{"formula": "Cs6IBr5", "sg": "C2/m", "xc": "r²SCAN+SOC", "r2SCAN gap with the coupling [eV]": 4.47}
{"formula": "C3H9Li2NO7S", "sg": "P-1", "xc": "r²SCAN+SOC", "r2SCAN gap with the coupling [eV]": 5.86}
{"formula": "La2GeI2", "sg": "P-3m1", "xc": "r²SCAN+SOC", "r2SCAN gap with the coupling [eV]": 0.48}
{"formula": "Na4SeS", "sg": "I4_1/amd", "xc": "r²SCAN+SOC", "r2SCAN gap with the coupling [eV]": 2.81}
{"formula": "KAuCl2", "sg": "R-3m", "xc": "r²SCAN+SOC", "r2SCAN gap with the coupling [eV]": 3.08}
{"formula": "KTlCO3", "sg": "C2/c", "xc": "r²SCAN+SOC", "r2SCAN gap with the coupling [eV]": 3.46}
{"formula": "C9H13N5O3", "sg": "P-1", "xc": "r²SCAN+SOC", "r2SCAN gap with the coupling [eV]": 3.41}
{"formula": "C8H9N3O", "sg": "P-1", "xc": "r²SCAN+SOC", "r2SCAN gap with the coupling [eV]": 2.24}
{"formula": "K2SrOsO6", "sg": "I4/m", "xc": "r²SCAN+SOC", "r2SCAN gap with the coupling [eV]": 1.27}
{"formula": "Rb2Li14Sn3O14", "sg": "Immm", "xc": "r²SCAN+SOC", "r2SCAN gap with the coupling [eV]": 4.11}
{"formula": "K2CeSe3", "sg": "C2/m", "xc": "r²SCAN+SOC", "r2SCAN gap with the coupling [eV]": 1.17}
{"formula": "SiSe2", "sg": "P21/c", "xc": "r²SCAN+SOC", "r2SCAN gap with the coupling [eV]": 2.55, "experiment": "SiSe2 (phase not stated): band gap = 2.4 eV"}
{"formula": "C22H27Cl2NPb", "sg": "C2", "xc": "r²SCAN+SOC", "r2SCAN gap with the coupling [eV]": 4.32}
{"formula": "LiPb2InO6", "sg": "R3", "xc": "r²SCAN+SOC", "r2SCAN gap with the coupling [eV]": 0.94}
{"formula": "BaRh4Se8", "sg": "C2/m", "xc": "r²SCAN+SOC", "r2SCAN gap with the coupling [eV]": 0.54}
{"formula": "Mg2CdSb2", "sg": "P3m1", "xc": "r²SCAN+SOC", "r2SCAN gap with the coupling [eV]": 0.00}
{"formula": "Rb3VTe3Se", "sg": "R3m", "xc": "r²SCAN+SOC", "r2SCAN gap with the coupling [eV]": 0.84}
{"formula": "alpha-SnF2", "sg": "C2/c", "xc": "r²SCAN+SOC", "r2SCAN gap with the coupling [eV]": 3.38}
{"formula": "Rb2Ti4O9", "sg": "C2/m", "xc": "r²SCAN+SOC", "r2SCAN gap with the coupling [eV]": 3.55}
{"formula": "K5NbO5", "sg": "C2/c", "xc": "r²SCAN+SOC", "r2SCAN gap with the coupling [eV]": 3.23}
{"formula": "LaAs2", "sg": "P2_1/c", "xc": "r²SCAN+SOC", "r2SCAN gap with the coupling [eV]": 0.28}
{"formula": "KThCl5", "sg": "C2/c", "xc": "r²SCAN+SOC", "r2SCAN gap with the coupling [eV]": 4.74}
{"formula": "C2H12Cl2N8O10Sr", "sg": "P-1", "xc": "r²SCAN+SOC", "r2SCAN gap with the coupling [eV]": 5.34}
{"formula": "BiKrF7", "sg": "P2_1/c", "xc": "r²SCAN+SOC", "r2SCAN gap with the coupling [eV]": 3.26}
{"formula": "AgBiOTe", "sg": "P4/nmm", "xc": "r²SCAN+SOC", "r2SCAN gap with the coupling [eV]": 0.15}
{"formula": "Ba5Si2N6", "sg": "C2/m", "xc": "r²SCAN+SOC", "r2SCAN gap with the coupling [eV]": 1.30}
{"formula": "wurtz-stannite Cu2HgSiSe4", "xc": "r²SCAN+SOC", "r2SCAN gap with the coupling [eV]": 0.28}
{"formula": "Zr2Pd2GaBi", "sg": "I-42d", "xc": "r²SCAN+SOC", "r2SCAN gap with the coupling [eV]": 0.53}
{"formula": "NaCl-type SrS", "xc": "r²SCAN+SOC", "r2SCAN gap with the coupling [eV]": 2.86, "experiment": "band gap = 4.1 eV"}
{"formula": "TlAsO2", "sg": "Cc", "xc": "r²SCAN+SOC", "r2SCAN gap with the coupling [eV]": 2.52}
{"formula": "NaHgAuSe2", "sg": "Pccm", "xc": "r²SCAN+SOC", "r2SCAN gap with the coupling [eV]": 1.45}
{"formula": "CsUNbO6", "sg": "P2_1/c", "xc": "r²SCAN+SOC", "r2SCAN gap with the coupling [eV]": 2.16}